DFT results

We ran r²SCAN on lanthanum niobate [I41/a, no. 88] (+1.6% biaxial strain in the (001) plane, other dimensions held) and found that its mean NN distance is 1.982 Å, its minimum first-shell distance around Nb is 1.873 Å and its longest Nb–neighbour distance in the first coordination sphere is 1.873 Å. We ran r²SCAN on TaPd2 [Immm, no. 71] and found that its EPC constant λ is 0.503 and its electron mean free path at 300 K is 7.953 nm. We ran TASK on scandium vanadate [P2/c, no. 13] (at 3 GPa) and found that its theoretical band gap is 2.49 eV. Measurements on ScVO4 (I41/amd) at ambient pressure find an optical gap of 3.49 eV (77 K, lowest band of the luminescence excitation spectrum). We ran SCAN on Hf2NbInC [P4/mmm, no. 123] and found that its formation enthalpy is -0.47 eV/atom. We ran rMS-RPBEl on hafnium diphosphide [P6/mmm, no. 191] and found that its theoretical band gap is 0.00 eV. When La6SbPSe4 [C2/m] is calculated with r²SCAN, the theoretical band gap is 0.00 eV. We ran PBEsol on Hf2VMo2 [R-3m, no. 166] (+2.4% uniaxial strain along [11-20]) and found that its lowest zone-center optical phonon frequency (negative if imaginary) is 122.8 cm^-1. We ran PET-MAD-S 1.6 (machine-learned potential) on Ti6PtAl [Pm-3, no. 200] and found that its atomic volume is 16.3 Å³ per atom. We ran r²SCAN on SrCaS2 [R-3m] and found that its lowest zone-center optical phonon frequency (negative if imaginary) is 130.1 cm^-1 and its phonon thermal conductivity perpendicular to the c-axis at 300 K is 9.372 W m-1 K-1. We ran LDA on Au3Ag2In [P-6m2] (+0.75% shear strain between [11-20] and [0001]) and found that its theoretical band gap is 0.00 eV. We ran HSE06+D3(BJ) on tungsten thiotetrachloride [P-1, no. 2] (remark: without LO-TO splitting) and found that its top zone-centre optical mode is 593 cm^-1. When Cs3ClBr2 [P-3m1] is calculated with vdW-DF3-opt2, the lowest zone-center optical phonon frequency (negative if imaginary) is 42.15 cm^-1. When MoPd2Ir [Cmcm, no. 63] is calculated with HSE06, the theoretical band gap is 0.00 eV. When KAgCdS2 [P2/c, no. 13] is calculated with PBEsol, the atomic volume is 25.5 Å³ per atom. We ran r²SCAN+D3(BJ) on ZnCu3O4 [Pm-3m] and found that its density is 7.224 g/cc, its mean NN distance is 2.095 Å, its a is 4.190 Å, its mean interatomic distance between zinc and its 6 nearest neighbouring atoms is 2.095 Å and its mean interatomic distance between copper and its 6 nearest neighbouring atoms is 2.095 Å. We ran r²SCAN+D3(BJ)-ATM on barium hexafluorohafnate [R-3m, no. 166] and found that its lowest zone-center optical phonon frequency (negative if imaginary) is -60.64 cm^-1, its ⟨ε∞⟩ is 2.337, its polarization-averaged long-wavelength refractive index is 1.529 and its linear birefringence (e-ray index minus o-ray index) is 0.030. We ran MS-PBEl on Ti3CO8 [P1, no. 1] and found that its harmonic mean of the directional hole effective masses is 3.405 m_e. When Cu6InSn [Fm-3m, no. 225] is calculated with WC, the theoretical band gap is 0.00 eV. We ran PET-OMAD-S (machine-learned potential) on Y2PdRh [P4/mmm] (remark: without LO-TO splitting) and found that its top zone-centre optical mode is 195 cm^-1. We ran BLYP on MgHg3RhNi [C2/m, no. 12] and found that its atomic volume is 22.2 Å³ per atom. When V5Ni [P2/m, no. 10] (+1.5% biaxial strain in the (001) plane) is calculated with PBEsol (remark: doubtful: it relaxed to a cell whose proportions differ from the given one's by over 8%; without LO-TO splitting), the top zone-centre optical mode is 297 cm^-1. When Al3InSb4 [P-43m] is calculated with HSE06, the theoretical band gap is 1.54 eV. When Ti2NbV2Fe [C2/m, no. 12] (-4.5% biaxial strain in the (100) plane, other dimensions held) is calculated with r²SCAN+rVV10, the E(ε) − E(0) is 83.86 meV/atom and the average in-plane normal stress (+ tensile, − compressive) is -22.09 GPa. When germanium dioxide [Ima2, no. 46] (+2% uniaxial strain along [100]) is calculated with r²SCAN+SOC, the E(ε) − E(0) is 1.238 meV/atom and the axial stress under uniaxial loading (tensile positive) is 1.099 GPa. When SnGe2STe2 [P3m1, no. 156] (at 2 GPa) is calculated with PBEsol, the atomic volume is 24.4 Å³ per atom. We ran HSE06 on cobalt metaborate [C2/c, no. 15] (remark: not the ground state) and found that its largest local magnetic moment (spin contribution) is 2.710 Bohr magnetons. We ran HLE17 on SrCaSi [P42/mmc, no. 131] (remark: doubtful) and found that its electron effective mass is 0.72 m_e. When CePdAs [P63/mmc, no. 194] is calculated with PET-OMat-S (machine-learned potential), the formation enthalpy is -1.12 eV/atom. We ran PBEsol on InGa3AsSb3 [R3m, no. 160] (-3% biaxial strain in the (0001) plane) and found that its density of states within about 0.2 eV of the Fermi energy is 0.089 states/eV per atom, its E(ε) − E(0) is 18.25 meV/atom and its average in-plane normal stress (+ tensile, − compressive) is -3.515 GPa. We ran PET-OMAD-S (machine-learned potential) on LaAlSeS [Pm, no. 6] (-1.6% biaxial strain in the (001) plane) and found that its lowest zone-center optical phonon frequency (negative if imaginary) is 106.3 cm^-1. We ran r²SCAN on Ba2Cu3Ag [Cm, no. 8] and found that its density is 6.110 g/cc, its mean NN distance is 2.796 Å, its mean interatomic distance between silver and its 3 nearest neighbouring atoms is 2.671 Å and its mean interatomic distance between copper and its 3 nearest neighbouring atoms is 2.553 Å. When Ba2SrIn2AsP3 [Cm, no. 8] is calculated with HSE06, the formation enthalpy is -0.93 eV/atom.